Calculated properties

* RuSe2 [Pa-3], on the r2SCAN structure: B3LYP calculated minimum direct energy gap 1.84 eV
* K2AgVS4 [Fddd]: HSE06 calculated minimum direct energy gap 2.48 eV
* α-SnSe [Pnma], on the r2SCAN+rVV10 structure: LC-ωPBE calculated minimum direct energy gap 5.10 eV [experiment: smallest direct gap = 1.07 eV (orthorhombic (GeS-type, Pnma), single crystal, 20 K, photoreflectance)]
* InAlP2 [I-42d], with r2SCAN cell and atomic positions: r2SCAN0 calculated minimum direct energy gap 3.17 eV [experiment: Al0.5In0.5P (alloy, F-43m): smallest direct gap = 2.61 eV (film, 6e+17 carriers per cm³, p-type cladding layer in laser structure, photoreflectance)]
* SbSeI [Pnma]: HSE06 calculated minimum direct energy gap 2.11 eV
* alpha-KLuW2O8: r2SCAN calculated minimum direct energy gap 3.98 eV
* Rb3Nb2AsSe11 [Cc]: PBEsol calculated minimum direct energy gap 1.19 eV
* cubic CsPbCl3 [Pm-3m], on the r2SCAN+rVV10 structure: r2SCANh calculated minimum direct energy gap 2.82 eV
* Re4Si7 [Cm]: HSE06, corrected for spin-orbit coupling calculated minimum direct energy gap 0.43 eV [experiment: ReSi1.75 (alloy, triclinic, P1): smallest direct gap = 0.36 eV (298 K, optical measurements)]
* CoCO3 [R-3c]: HSE06+D3 (remark: D3 may have made this false) calculated minimum direct energy gap 4.71 eV
* KSbSe2 [P-1], geometry from r2SCAN plus rVV10 nonlocal correlation: an optimally tuned hybrid with spin-orbit coupling calculated minimum direct energy gap 2.43 eV
* Tl2Cu2SnS4 [Ibam], with r2SCAN cell and atomic positions: HSE06 calculated minimum direct energy gap 1.55 eV